Task: estimate the DD-RSH-CAM result for lead replacing gold in RbKAuSb (Amm2) (1 out of 8).
Answer: theoretical largest E$_{g}$ near the Fermi energy 0.998 eV, theoretical electronic gap between occupied and empty levels 0.998 eV, total spin moment m$_{s}$ of the cell 1 μB and highest spin magnetic moment among all atomic sites 0.216 μB

Task: estimate the HSEsol result for a neutral selenium vacancy (site 1 of 3) in ordered MoSe$_{1.5}$Te$_{0.5}$ (P3m1) (24-site supercell).
Answer: theoretical largest E$_{g}$ near the Fermi energy 0.453 eV and theoretical electronic gap between occupied and empty levels 0.453 eV
Experimentally, MoSe1.5Te0.5 (alloy, P63/mmc) has an optical gap of 1.42 eV (1 layer, photoluminescence peak).

Task: estimate the HISS result for a neutral arsenic antisite on the phosphorus site (site 2 of 2) in ordered GaP$_{0.25}$As$_{0.75}$ (Pm) (32-site supercell).
Answer: theoretical largest E$_{g}$ near the Fermi energy 2.101 eV and theoretical electronic gap between occupied and empty levels 2.101 eV
Experimentally, GaP0.25As0.75 (alloy, F-43m) has a band gap of 1.72 eV (film, photoluminescence).

Q: What does HSE06 give for Ba5Bi2O2 (P4/mmm)?
A: The theoretical largest E$_{g}$ near the Fermi energy is 0.728 eV and the theoretical electronic gap between occupied and empty levels is 0.728 eV.

Q: What does r2SCAN give for Ag3AsO4 (R3c)?
A: The theoretical largest E$_{g}$ near the Fermi energy is 0.386 eV and the theoretical electronic gap between occupied and empty levels is 0.386 eV.
Experiment gives Ag3AsO4 (P-43n) a band gap of 1.6 eV (powder).

Task: estimate the r2SCAN+rVV10 result for phosphorus replacing cadmium in wurtzite CdTe (P6$_{3}$mc) (1 out of 18) (remark: doubtful: the cell's symmetry or starting geometry may have kept it from a lower structure).
Answer: theoretical largest E$_{g}$ near the Fermi energy 0.804 eV and theoretical electronic gap between occupied and empty levels 0.000 eV
In the lab, CdTe (P63mc) shows a band gap of 1.47 eV (film, UV-Vis absorption).

Q: What does HSE06 give for selenium replacing oxygen (4-fold site) in bridgmanite (MgSiO$_{3}$) (1 out of 24)?
A: The theoretical largest E$_{g}$ near the Fermi energy is 5.462 eV and the theoretical electronic gap between occupied and empty levels is 5.462 eV.
Measurements on undoped MgSiO3 (enstatite, Pbca) find a band gap of 8.8 eV (300 K, normal-incidence specular reflectance).

Task: estimate the HSE06 result for ordered PbSe$_{0.5}$Te$_{0.5}$ (R3m).
Answer: theoretical largest E$_{g}$ near the Fermi energy 1.396 eV and theoretical electronic gap between occupied and empty levels 1.396 eV
In experiments on PbSe0.5Te0.5 (alloy, Fm-3m), the band gap is 0.3 eV (300 K, optical gap).

Task: estimate the HSE06 result for phosphorus replacing selenium in NaAlSe$_{2}$ (I$\bar{4}$2d) (1 out of 16).
Answer: theoretical largest E$_{g}$ near the Fermi energy 1.826 eV, theoretical electronic gap between occupied and empty levels 1.634 eV, total spin moment m$_{s}$ of the cell 1 μB and highest spin magnetic moment among all atomic sites 0.458 μB

Task: estimate the HSE06 result for a neutral Ga vacancy (site 1 of 3) in In4Ga3AlAs8 (Pm) (32-atom cell) (remark: doubtful).
Answer: theoretical largest E$_{g}$ near the Fermi energy 0.204 eV

Q: What does LDA give for tin replacing aluminum (site 3 of 7) in Al$_{7}$P$_{2}$AsSb$_{4}$ (R3m) (1 out of 28) (remark: doubtful)?
A: The theoretical largest E$_{g}$ near the Fermi energy is 0.305 eV.

Q: What does DD-r2SCANH give for a neutral Se-on-S antisite (site 3 of 3) in CdZn5S5Se (R3) (48-atom cell)?
A: The theoretical largest E$_{g}$ near the Fermi energy is 3.475 eV and the theoretical electronic gap between occupied and empty levels is 3.475 eV.

Task: estimate the HSE06 result for iron replacing silicon (site 1 of 2) in keatite (SiO$_{2}$) (1 out of 12).
Answer: theoretical largest E$_{g}$ near the Fermi energy 2.340 eV, theoretical electronic gap between occupied and empty levels 2.211 eV, total spin moment m$_{s}$ of the cell 4 μB and highest spin magnetic moment among all atomic sites 3.447 μB
In experiments on undoped SiO2 (phase not stated), the band gap is 9.1 eV (298 K).

Task: estimate the SCAN0 result for CaGaAlS$_{4}$ (C2/c).
Answer: theoretical largest E$_{g}$ near the Fermi energy 3.698 eV and theoretical electronic gap between occupied and empty levels 3.698 eV

Q: What does r2SCAN give for As substituting for Te (site 2 of 3) in HgZn2Te3 (Cc) (5.56% As)?
A: The theoretical largest E$_{g}$ near the Fermi energy is 0.937 eV and the theoretical electronic gap between occupied and empty levels is 0.000 eV.

Task: estimate the HSE06 result for rubidium replacing potassium in KCdCO$_{3}$F (P$\bar{6}$c2) (1 out of 6).
Answer: theoretical largest E$_{g}$ near the Fermi energy 4.944 eV and theoretical electronic gap between occupied and empty levels 4.944 eV
Experimentally, undoped KCdCO3F (P-6m2) has an optical gap of 5.11 eV (powder, diffuse reflectance).